First-principles data

PET-OMat-S (machine-learned potential) gives intermetallic Nb6Au7 (No. 166) a lowest optical phonon frequency at Γ (imaginary shown as negative) of 11.69 1/cm.
r2SCAN gives intermetallic Re3Pt12Ni (No. 123) an electronic density of states near the Fermi level (within about 0.4 eV) of 0.973 states/eV per atom, a spin polarization near the Fermi level of -1.48 % and a largest atomic spin magnetic moment of 1.885 μ_B.
TASK gives MgLa2GeO6 (No. 148) (-3% biaxial strain in the (0001) plane) an electron effective mass of 1.29 m₀.
r2SCAN predicts that ordered HfTe0.25Se0.75 (No. 5) (+1.6% biaxial strain in the (010) plane) has an atomic volume of 20.7 Å3/atom.
HSE06+D3 predicts that CClP (I4mm) (at 1.5 GPa) has an electron effective mass of 0.84 m₀.
r2SCAN predicts that TiCo2Ge (titanium cobalt germanide) (No. 221) has an atomic volume of 12.5 Å3/atom.
rev-vdW-DF2 predicts that HfTiVS6 (hafnium titanium vanadium sulfide) (No. 156) has an atomic volume of 19.3 Å3/atom.
MACE-MPA-0 (machine-learned potential) predicts that BaFePdP2 (F222) (on the lattice of BaFeNiP2) has a compression modulus of 102 GPa.
PET-MAD-S 1.6 (machine-learned potential) gives Sr3MoS6 (strontium molybdenum sulfide) (No. 14) (remark: without LO-TO splitting) a maximum zone-center phonon frequency (no LO-TO splitting) of 398 1/cm.
r2SCAN predicts that Rb2PdPtO4 (P1) has an atomic volume of 21.5 Å3/atom.
HSE06 predicts that Y3O4Br (No. 123) has a calculated smallest direct gap of 3.511 eV.
MS1 predicts that Hf3CoNi2Si3 (P3m1) (+4.5% uniaxial strain along [0001], other dimensions held) has an electronic density of states near the Fermi level (within about 0.2 eV) of 0.620 states/eV per atom.
MS-B86bl gives SrPdZnAsSb (No. 129) a formation enthalpy of -0.65 eV/atom.
PET-OMat-S (machine-learned potential) predicts that Sr2LuInTe4 (strontium lutetium indium telluride) (No. 74) (C2/m order with 46% unlike pairs) has a formation enthalpy of -1.26 eV/atom.
rVV10 gives C13H10N4Te5 (No. 5) (+1.5% biaxial strain in the (010) plane) an atomic volume of 15.1 Å3/atom.
As measured, unstrained Ta2O5 (Amm2) has a band gap of 4.0 eV (powder, diffuse reflectance). GW (G₀W₀@r2SCAN) predicts that B-tantala (+1.5% biaxial strain in the (001) plane) has a calculated smallest direct gap of 4.714 eV.